Computed values

DFT (PBE) run on ordered Ba₀.₅Ca₀.₅SnO₃ [P4/mmm] finished: elastic constant C33 = 269.3 GPa, elastic constant C44 = 69.98 GPa, Poisson's ratio (Hill average) = 0.258, longitudinal speed of sound in a polycrystal = 6.407 km/s, transverse speed of sound in a polycrystal = 3.660 km/s, elastic Debye temperature = 502.4 K
DFT (r2SCAN) run on Mg7La [P4/mmm] finished: elastic constant C33 = 53.74 GPa, elastic constant C44 = 38.83 GPa
DFT (PBEsol) run on NaSbSe₂ [R-3m], at the lattice parameters of NaAsSe₂ finished: elastic constant C33 = 83.55 GPa, elastic constant C44 = 39.71 GPa, Poisson's ratio (Hill average) = 0.301, longitudinal speed of sound in a polycrystal = 4.353 km/s, transverse speed of sound in a polycrystal = 2.321 km/s, elastic Debye temperature = 272.9 K
DFT (r2SCAN) run on Ge3Si [P-4m2] finished: elastic constant C33 = 137.3 GPa, elastic constant C44 = 71.11 GPa, Poisson's ratio (Hill average) = 0.196, Vickers hardness (empirical estimate) = 8.933 GPa, longitudinal speed of sound in a polycrystal = 5.815 km/s, transverse speed of sound in a polycrystal = 3.575 km/s
DFT (PBEsol) run on AlGa₂P₃ [P3m1] finished: elastic constant C33 = 171.4 GPa, elastic constant C44 = 44.40 GPa, Poisson's ratio (Hill average) = 0.253, Vickers hardness (empirical estimate) = 7.604 GPa, longitudinal speed of sound in a polycrystal = 6.555 km/s, transverse speed of sound in a polycrystal = 3.767 km/s
DFT (PBE) run on wurtzite cadmium selenide finished: elastic constant C33 = 73.33 GPa, elastic constant C44 = 12.72 GPa, Poisson's ratio (Hill average) = 0.354, longitudinal speed of sound in a polycrystal = 3.483 km/s, transverse speed of sound in a polycrystal = 1.657 km/s, elastic Debye temperature = 178.9 K; vs measured: C33 = 83.6 GPa (single crystal, 298 K), C44 = 13.2 GPa (at room temperature, on a single crystal), Poisson's ratio = 0.38 (polycrystal, 295 K, from pulse-echo speeds of sound), longitudinal speed of sound = 3.63 km/s, transverse speed of sound = 1.622 km/s (polycrystal, 295 K, ultrasonic pulse-echo), Debye temperature = 181 K
PBE+D3(BJ) run on HfSSe [P-3m1] finished: elastic constant C33 = 45.18 GPa, elastic constant C44 = 13.01 GPa
DFT (r2SCAN) run on C40 TaSi2 [P6422] finished: elastic constant C33 = 494.0 GPa, elastic constant C44 = 149.5 GPa, Poisson's ratio (Hill average) = 0.184, longitudinal speed of sound in a polycrystal = 6.673 km/s, transverse speed of sound in a polycrystal = 4.151 km/s, elastic Debye temperature = 559.8 K; vs measured: C33 = 476.7 GPa (at room temperature, by resonant ultrasound spectroscopy), C44 = 143.7 GPa (resonant ultrasound spectroscopy), Poisson's ratio = 0.1892 (single crystal, resonant ultrasound spectroscopy), Debye temperature = 465 K (calorimetric, low-temperature specific heat)
DFT (PBEsol) run on ordered In₀.₅Ga₀.₅P₀.₅Sb₀.₅ [R3m], 3 GPa finished: elastic constant C33 = 132.6 GPa, elastic constant C44 = 26.21 GPa, Poisson's ratio (Hill average) = 0.307, longitudinal speed of sound in a polycrystal = 4.589 km/s, transverse speed of sound in a polycrystal = 2.419 km/s, elastic Debye temperature = 272.9 K
DFT (PBE) run on CaPd5 [P6/mmm], on the lattice of CaCu5 finished: elastic constant C33 = 553.1 GPa, elastic constant C44 = 117.2 GPa, Poisson's ratio (Hill average) = 0.342, longitudinal speed of sound in a polycrystal = 6.236 km/s, transverse speed of sound in a polycrystal = 3.060 km/s, elastic Debye temperature = 411.8 K
r2SCAN+rVV10 run on chromium diboride (CrB₂) [P6₃/mmc] finished: elastic constant C33 = 723.1 GPa, elastic constant C44 = 251.0 GPa, Poisson's ratio (Hill average) = 0.166, longitudinal speed of sound in a polycrystal = 11.05 km/s, transverse speed of sound in a polycrystal = 6.992 km/s, elastic Debye temperature = 1159 K; vs measured: CrB2 (P6/mmm): Poisson's ratio = 0.207 (300 K, Hill average of measured elastic constants), Debye temperature = 726 K
WC run on wurtzite InP [P63mc] finished: elastic constant C33 = 132.4 GPa, elastic constant C44 = 26.45 GPa
DFT (PBEsol) run on ordered Ga₀.₅Al₀.₅As₀.₅Sb₀.₅ [P3m1] finished: elastic constant C33 = 126.9 GPa, elastic constant C44 = 27.17 GPa, Poisson's ratio (Hill average) = 0.263, Vickers hardness (empirical estimate) = 5.151 GPa, longitudinal speed of sound in a polycrystal = 4.772 km/s, transverse speed of sound in a polycrystal = 2.705 km/s
DFT (PBEsol) run on norsethite BaMgC₂O₆ [R-3m] finished: elastic constant C33 = 87.71 GPa, elastic constant C44 = 17.45 GPa, Poisson's ratio (Hill average) = 0.310, longitudinal speed of sound in a polycrystal = 5.703 km/s, transverse speed of sound in a polycrystal = 2.995 km/s, elastic Debye temperature = 435.5 K
DFT (PBE) run on WC-type vanadium nitride finished: elastic constant C33 = 890.5 GPa, elastic constant C44 = 267.2 GPa
DFT (LDA) run on WSSe [P-3m1] finished: elastic constant C33 = 70.75 GPa, elastic constant C44 = 26.93 GPa, Poisson's ratio (Hill average) = 0.196
DFT (PBE) run on ordered Cd₀.₅Mg₀.₅S₀.₅Se₀.₅ [P3m1] finished: elastic constant C33 = 78.89 GPa, elastic constant C44 = 14.38 GPa, Poisson's ratio (Hill average) = 0.348, longitudinal speed of sound in a polycrystal = 4.255 km/s, transverse speed of sound in a polycrystal = 2.057 km/s, elastic Debye temperature = 231.2 K
DFT (PBE) run on Ba2ZrTiO6 [P4/mmm] finished: elastic constant C33 = 280.9 GPa, elastic constant C44 = 99.38 GPa
DFT (PBEsol) run on zirconium germanate (ZrGeO₄) [I-4m2] finished: elastic constant C33 = 259.3 GPa, elastic constant C44 = 38.71 GPa, Poisson's ratio (Hill average) = 0.362, longitudinal speed of sound in a polycrystal = 7.068 km/s, transverse speed of sound in a polycrystal = 3.284 km/s, elastic Debye temperature = 475.0 K
DFT (PBEsol) run on α-cristobalite germania [P4₁2₁2] finished: elastic constant C33 = 49.72 GPa, elastic constant C44 = 42.72 GPa, Poisson's ratio (Hill average) = 0.152, longitudinal speed of sound in a polycrystal = 3.612 km/s, transverse speed of sound in a polycrystal = 2.313 km/s, elastic Debye temperature = 313.6 K; vs measured: GeO2 (amorphous): Poisson's ratio = 0.209 (298 K), Debye temperature = 309 K (low-temperature limit); GeO2 (rutile, P42/mnm): longitudinal speed of sound = 8.56 km/s (298 K), transverse speed of sound = 4.85 km/s (polycrystal)
DFT (PBEsol) run on CaYAsS [P4/mmm] finished: elastic constant C33 = 162.3 GPa, elastic constant C44 = 38.73 GPa
DFT (PBE) run on ZnPbCl₆ [R-3] finished: elastic constant C33 = 49.67 GPa, elastic constant C44 = 15.67 GPa, Poisson's ratio (Hill average) = 0.246, longitudinal speed of sound in a polycrystal = 3.011 km/s, transverse speed of sound in a polycrystal = 1.747 km/s, elastic Debye temperature = 195.3 K
DFT (PBE) run on wurtzite gallium nitride finished: elastic constant C33 = 345.8 GPa, elastic constant C44 = 88.79 GPa, Poisson's ratio (Hill average) = 0.250, Vickers hardness (empirical estimate) = 15.48 GPa, longitudinal speed of sound in a polycrystal = 7.254 km/s, transverse speed of sound in a polycrystal = 4.190 km/s; vs measured: C33 = 398 GPa (single crystal, 300 K), C44 = 105 GPa (298 K), Poisson's ratio = 0.183 (298 K), microindentation hardness = 10.2 GPa (wurtzite), longitudinal speed of sound = 7.8 km/s (from the single-crystal elastic constants), transverse speed of sound = 4.44 km/s (from the single-crystal elastic constants)
DFT (PBEsol) run on ScPO4 [I-4] finished: elastic constant C33 = 74.82 GPa, elastic constant C44 = 17.31 GPa, Poisson's ratio (Hill average) = 0.384, longitudinal speed of sound in a polycrystal = 6.610 km/s, transverse speed of sound in a polycrystal = 2.866 km/s, elastic Debye temperature = 345.6 K
GFN1-xTB (tight binding) run on AgCu₂Cl₃ [I-4m2] finished: elastic constant C33 = 64.99 GPa, elastic constant C44 = 12.79 GPa
DFT (PBEsol) run on TlScS2 [P63/mmc] finished: elastic constant C33 = 114.1 GPa, elastic constant C44 = 30.48 GPa, Poisson's ratio (Hill average) = 0.263, longitudinal speed of sound in a polycrystal = 4.128 km/s, transverse speed of sound in a polycrystal = 2.341 km/s, elastic Debye temperature = 275.9 K
RPBE run on Tl₂Te₅ [I4/m] finished: elastic constant C33 = 30.23 GPa, elastic constant C44 = 8.03 GPa, Poisson's ratio (Hill average) = 0.166, longitudinal speed of sound in a polycrystal = 1.922 km/s, transverse speed of sound in a polycrystal = 1.216 km/s, elastic Debye temperature = 113.5 K
DFT (PBEsol) run on sulfur (S) [P3₁21] finished: elastic constant C33 = 120.1 GPa, elastic constant C44 = 7.30 GPa, Poisson's ratio (Hill average) = 0.255; vs measured: S (amorphous, glassy): Poisson's ratio = 0.379 (273 K)
PBE+D3(BJ) run on magnesium tin nitride (MgSnN₂) [P3m1], at the lattice parameters of MgGeN₂ finished: elastic constant C33 = 312.0 GPa, elastic constant C44 = 24.79 GPa, Poisson's ratio (Hill average) = 0.406, longitudinal speed of sound in a polycrystal = 6.964 km/s, transverse speed of sound in a polycrystal = 2.771 km/s, elastic Debye temperature = 405.1 K
DFT (PBE) run on ordered Ga₀.₅Al₀.₅Sb [P-4m2] finished: elastic constant C33 = 75.57 GPa, elastic constant C44 = 36.62 GPa, Poisson's ratio (Hill average) = 0.247, Vickers hardness (empirical estimate) = 4.426 GPa, longitudinal speed of sound in a polycrystal = 4.303 km/s, transverse speed of sound in a polycrystal = 2.495 km/s; vs measured: Ga0.5Al0.5Sb (alloy, F-43m): Knoop hardness = 335 kgf/mm² (polycrystal)
DFT (PBEsol) run on PbAs₂O₆ [P-31m] finished: elastic constant C33 = 149.2 GPa, elastic constant C44 = 45.98 GPa, Poisson's ratio (Hill average) = 0.296, longitudinal speed of sound in a polycrystal = 5.566 km/s, transverse speed of sound in a polycrystal = 2.994 km/s, elastic Debye temperature = 425.6 K
DFT (LDA) run on ScYO3 [R-3], on the lattice of ScInO3 finished: elastic constant C33 = 248.3 GPa, elastic constant C44 = 75.76 GPa, Poisson's ratio (Hill average) = 0.350, longitudinal speed of sound in a polycrystal = 7.749 km/s, transverse speed of sound in a polycrystal = 3.718 km/s, elastic Debye temperature = 547.0 K